[r2SCAN+D3] CaO: high-frequency dielectric constant ε_∞ = 3.53; vs measured: electronic permittivity = 3.28 (NaCl type)
[HSEsol] Ru2VSi (Fm-3m): atomic volume = 12.5 Å³/atom
[vdW-DF3-opt2] chalcopyrite CuGaSe₂: isotropic modulus of rigidity = 28.0 GPa, E (polycrystalline average) = 73.3 GPa, Poisson's ratio of a randomly oriented polycrystal = 0.311, C11 = 87.9 GPa, C12 = 53.3 GPa, C13 = 53.1 GPa
[r2SCANh] GaMo₄S₈ (F4̄3m, No. 216): formation energy from the elements = -0.95 eV per atom
[r2SCANh] rock-salt MnS, structure relaxed at the r²SCAN level: calculated smallest direct gap = 3.24 eV
[r2SCAN+U, with HSE06's ε∞] Y3Fe5O12 (Ia-3d): static ε_r = 16.0; vs measured: static permittivity = 15 (garnet, ceramic)
[r2SCAN] CrB-type ZrPd: cohesion energy = 5.58 eV per atom
[CAM-B3LYP] yellow InCl, structure from r2SCAN with the rVV10 vdW correction: calculated bandgap = 5.26 eV
[PBE+D3] trigonal Se (P3₂21, No. 154): high-frequency dielectric constant ε_∞ = 21.3; vs measured: electronic permittivity = 12 (trigonal, along c, far-infrared reflectivity)
[BLYP] TmNi₂B₂C (I4/mmm, No. 139): formation energy from the elements = -0.51 eV per atom
[BEEF-vdW] zabuyelite (Li₂CO₃): formation energy from the elements = -1.95 eV per atom; vs measured: formation enthalpy = -289.7 kcal/mol (298 K)
[RPBE] Ni₂Mo₃O₈ (P6₃mc, No. 186): atomic volume = 11.4 Å³/atom
[QSGW with the vertex] Cs₃Sb₂Br₉ (P3̄m1, No. 164), structure from r2SCAN with the rVV10 vdW correction: calculated smallest direct gap = 3.54 eV; vs measured: optical gap = 2.66 eV (powder, exciton absorption peak)
[MS2] BIBO (BiB₃O₆): isotropic modulus of rigidity = 28.4 GPa, E (polycrystalline average) = 71.7 GPa, Poisson's ratio of a randomly oriented polycrystal = 0.261, C11 = 202 GPa, C12 = 69.1 GPa, C13 = 66.0 GPa
[PBE0] Li₃BO₃ (P2₁/c, No. 14) (remark: of the electrons alone, at long wavelengths): refractive index = 1.57, birefringence = 0.0689
[r2SCAN] hawleyite (CdS): isotropic modulus of rigidity = 17.1 GPa, E (polycrystalline average) = 46.8 GPa, Poisson's ratio of a randomly oriented polycrystal = 0.371, C11 = 72.7 GPa, C12 = 54.3 GPa, C13 = 54.3 GPa; vs measured: CdS (P63mc): Young's modulus = 41 GPa (polycrystal, 298 K), Poisson's ratio = 0.364 (isotropic average of measured elastic constants); CdS (hexagonal, P63mc): shear modulus = 15 GPa (293 K, polycrystal average from single-crystal data)
[vdW-DF3-opt2] Cs₃As (P6₃cm, No. 185): lattice constant a = 10.660 Å, lattice parameter c = 11.110 Å; vs measured: a = 10.783, c = 11.147 Å (single crystal, 293 K, single-crystal X-ray diffraction)
[PBEsol] sapphire (Al₂O₃): atomic volume = 8.6 Å³/atom; vs measured: volume = 8.50 Å³/atom (diffraction)
[r2SCAN+rVV10] mullite-type Bi₂Ga₄O₉: isotropic modulus of rigidity = 58.1 GPa, E (polycrystalline average) = 148 GPa, Poisson's ratio of a randomly oriented polycrystal = 0.272, C11 = 145 GPa, C12 = 82.6 GPa, C13 = 64.5 GPa
[r2SCAN+D4] OsAl2 (I4/mmm): atomic volume = 13.7 Å³/atom
[PBE] Pb₃BiV₃O₁₂ (Cc, No. 9): lattice constant a = 10.989 Å, length of lattice vector b = 15.550 Å, lattice parameter c = 9.502 Å, unit-cell angle β = 125.32 °
[PET-OMATPES (a learned potential that was trained on r2SCAN), at its own relaxed structure and not DFT's] NbPt3 (P21/m): formation energy from the elements = -0.69 eV per atom
[optB88-vdW] chalcopyrite ZnGeAs₂: formation energy from the elements = -0.17 eV per atom; vs measured: formation enthalpy = -73.2 kJ/mol
[PBE] La3CuO2S3 (Pnma): lattice constant a = 14.096 Å, length of lattice vector b = 3.946 Å, lattice parameter c = 12.593 Å; vs measured: a = 14.032, b = 3.934, c = 12.521 Å (diffraction, on the paper's own axes)